Calculated properties

Q: What does HSE06 give for a Mo substitutional on Ru in 6H-LiBa3Ru2O9 (substituted fraction x = 1/4) (remark: not the ground state)?
A: The total magnetization of the cell is 8 Bohr magnetons and the largest local magnetic moment (spin contribution) is 1.424 Bohr magnetons.

Q: What does PW91 give for Ta2CN (space group Imm2) (remark: doubtful: it includes the strain energy of another functional's geometry)?
A: The ΔHf is -0.9 eV per atom.

Task: estimate the LDA result for the (100) facet of Sr2HfTiO6 (space group No. 87) (8.3 Å slab).
Answer: average distance from each atom to its closest neighbor 2.022 Å, film thickness (nucleus to nucleus) 7.519 Å and shortest interatomic distance d_min 1.752 Å

Q: What does PBEsol give for ordered In0.5Ga0.5Sb (space group No. 8)?
A: The wavenumber of the lowest-lying optical phonon at the Brillouin zone centre (negative if imaginary) is 42.00 cm^-1.

Task: estimate the r2SCAN+D4 result for a 2D sheet of ordered In0.5Ga0.5Se (space group No. 164) (1-layer slab).
Answer: calculated band-gap energy 2.0 eV

When the (110) surface of InP (F-43m) is measured, the electron affinity is 4.4 eV ((110) face, derived from the photoelectric threshold).
Task: estimate the HSE06@PBE result for the (110) facet of zinc blende indium phosphide (12.6 Å slab).
Answer: conduction band minimum below the vacuum level 4.0 eV

Task: estimate the PBE result for a P substitutional on S in Al4Te2SeS (space group No. 6) (substituted fraction x = 1/4) (remark: doubtful: the moment doesn't fit the electron count, so bands are partly filled on this k-mesh).
Answer: total magnetization of the cell 0.885 Bohr magnetons and largest local magnetic moment (spin contribution) 0.159 Bohr magnetons

Task: estimate the r2SCAN+D3(BJ) result for ZrSeS2 (space group No. 6).
Answer: calculated minimum direct band gap 1.252 eV

Q: What does PBE give for a S substitutional on P in Ga2NP (space group No. 156) (11.1% S doping, -4.5% biaxial strain in the (0001) plane)?
A: The unit-cell parameter a is 3.392 Å, the lattice parameter c is 6.034 Å, the mean distance between the dopant and its 4 nearest neighbours is 2.339 Å and the volumetric strain based on volume per atom is 0.036 %.

Task: estimate the PBE result for AgP2SbSe6 (space group No. 5) (remark: doubtful).
Answer: conduction-band effective mass 0.65 m₀

Q: What does HSE06@PBE give for the (001) surface of reidite (ZrSiO4) (space group I41/a) (10.6 Å film)?
A: The calculated minimum direct band gap is 6.153 eV.

Q: What does PET-OMat-S (machine-learned potential) give for a Ga substitutional on Al (site 5 of 6) in Ti2NbMoAl12 (space group No. 47) (substituted fraction x = 1/24)?
A: The substitutional energy is 0.0 eV.

Q: What does PBE give for the (11-20) facet of La2CCl (space group No. 166) (3.8 Å slab)?
A: The density of electronic states g(E) within roughly 0.2 eV on either side of the Fermi level is 1.015 states/eV per atom.

Task: estimate the PBEsol result for the (10-10) facet of Sc2CO (space group No. 166) (3.7 Å slab).
Answer: surface energy γ 2.3 J/m²

Task: estimate the TPSS result for a 2D sheet of WSSe (space group No. 8) (1-layer slab).
Answer: ionisation energy 5.4 eV

Task: estimate the PBEsol result for Ag5PdSn2 (space group No. 25).
Answer: mean atomic volume 18 Å3/atom

Task: estimate the PBEsol result for a thin (010)-oriented layer of ordered Sn0.5Ge0.25Si0.25 (around 8 Å in thickness, indices relative to the ordered structure's axes).
Answer: unit-cell parameter a 5.984 Å, cell length b 5.994 Å, average distance from each atom to its closest neighbor 2.610 Å and thickness d from the bottommost to the topmost atom 5.664 Å

Task: estimate the PW91 result for the (0001) surface of beta-Ge3N4 (space group P63/m) (4.6 Å film).
Answer: ionisation energy 6.0 eV

Task: estimate the PBEsol result for the (010) facet of RbKRe4As4 (space group No. 12) (7.9 Å slab).
Answer: electron work function 4.2 eV

Task: estimate the PET-OMat-S (machine-learned potential) result for ordered Si0.5Sn0.25Ge0.25 (space group No. 25).
Answer: bulk modulus B 62 GPa

Task: estimate the PET-OMat-S (machine-learned potential) result for the (110) facet of 3C-aluminum nitride (18.5 Å slab).
Answer: surface energy γ 2.3 J/m²

Task: estimate the r2SCAN result for TiNbO4 (space group Cm).
Answer: density 4.466 g/cm^3, average distance from each atom to its closest neighbor 1.909 Å, unit-cell parameter a 12.03 Å, cell length b 3.967 Å, lattice parameter c 6.635 Å and ∠(a, c) of the conventional cell 106.0 deg

Q: What does r2SCAN give for Heusler MnNi2Sb (space group Fm-3m)?
A: The density of electronic states g(E) within roughly 0.2 eV on either side of the Fermi level is 0.476 states/eV per atom, the average Fermi velocity is 5.023 10⁵ m/s, the near-EF spin polarization is -14.20 % and the largest local magnetic moment (spin contribution) is 3.843 Bohr magnetons.

In experiments on GaAs (zincblende, F-43m), the band gap is 1.42 eV (300 K, spectroscopic ellipsometry).
Task: estimate the PBEsol result for gallium arsenide (space group No. 119).
Answer: calculated band-gap energy 0.4 eV